Q: What does MACE-MPA-0 (machine-learned potential) give for Ti2FePtSb2 (space group I-42d)?
A: The cell volume per atom is 18.1 Å3/atom.

Task: estimate the r2SCAN result for AlCo₂Ge₂ (space group P3̄m1).
Answer: cell volume per atom 13.2 Å3/atom

Q: What does r²SCAN+SOC give for CuPd₂Sc (space group I4/mmm)?
A: The cell volume per atom is 15.2 Å3/atom.

Task: estimate the HSE03 result for Ag₃AuRh₂Zn₆ (space group I4mm).
Answer: cell volume per atom 15.2 Å3/atom

Task: estimate the r2SCAN result for AlBa₄Zn₃ (space group Pmm2).
Answer: cell volume per atom 35.3 Å3/atom

Task: estimate the r2SCAN result for PtAl2In2Ga (space group P-4m2).
Answer: cell volume per atom 20.4 Å3/atom

Task: estimate the r2SCAN result for BaGa₂O₄ (space group Fd3̄m).
Answer: cell volume per atom 13.5 Å3/atom

Q: What does r2SCAN give for CsI₃Zn (space group C2/m)?
A: The cell volume per atom is 45.1 Å3/atom.

Task: estimate the MACE-MPA-0 (machine-learned potential) result for Au₂K₄PSb (space group Amm2).
Answer: cell volume per atom 32.2 Å3/atom

Q: What does r2SCAN give for Ir₄Pt₅ (space group I4/mmm)?
A: The cell volume per atom is 14.8 Å3/atom.

Q: What does PET-OMat-S (machine-learned potential) give for Ti2MoSb (space group P4/mmm)?
A: The cell volume per atom is 17.4 Å3/atom.

Task: estimate the PET-OMAD-S (machine-learned potential) result for Pb₆S₅Te (space group C2/m).
Answer: cell volume per atom 27.0 Å3/atom

Task: estimate the PBEsol result for Hf3WC4 (space group C2/m).
Answer: cell volume per atom 11.6 Å3/atom

Q: What does PET-OMat-S (machine-learned potential) give for B₂CCo₂Gd (space group I4/mmm)?
A: The cell volume per atom is 10.9 Å3/atom.

Task: estimate the PBEsol result for Bi₃LaO₁₂Pb₂Sn₂ (space group R3).
Answer: cell volume per atom 15.9 Å3/atom

Q: What does SevenNet-0 (machine-learned potential) give for InRhRuTi (space group F4̄3m)?
A: The cell volume per atom is 15.8 Å3/atom.

Task: estimate the r2SCAN result for SSb₂Y₃ (space group P3̄m1).
Answer: cell volume per atom 26.9 Å3/atom

In the lab, CdTi2 (I4/mmm) shows a volume of 18.36 Å³/atom (diffraction).
Q: What does r2SCAN give for CdTi₂ (space group C2/m)?
A: The cell volume per atom is 18.2 Å3/atom.

Task: estimate the PET-MAD-S 1.6 (machine-learned potential) result for Os₃Pd₄ (space group C2/m).
Answer: cell volume per atom 14.4 Å3/atom

Q: What does PET-OMat-S (machine-learned potential) give for Hg₂MgSSe₂ (space group Cmc2₁)?
A: The cell volume per atom is 28.1 Å3/atom.

Q: What does PBEsol give for Ag₆Al₆La₂Y (space group Fmmm)?
A: The cell volume per atom is 20.5 Å3/atom.

Task: estimate the SevenNet-l3i5 (machine-learned potential) result for CoGePt (space group P3m1).
Answer: cell volume per atom 13.9 Å3/atom

Q: What does HSE06 give for AuC₂K (space group C2/m)?
A: The cell volume per atom is 24.4 Å3/atom.

Task: estimate the PBEsol result for Pt₃ScZn₃Zr₂ (space group Amm2).
Answer: cell volume per atom 16.9 Å3/atom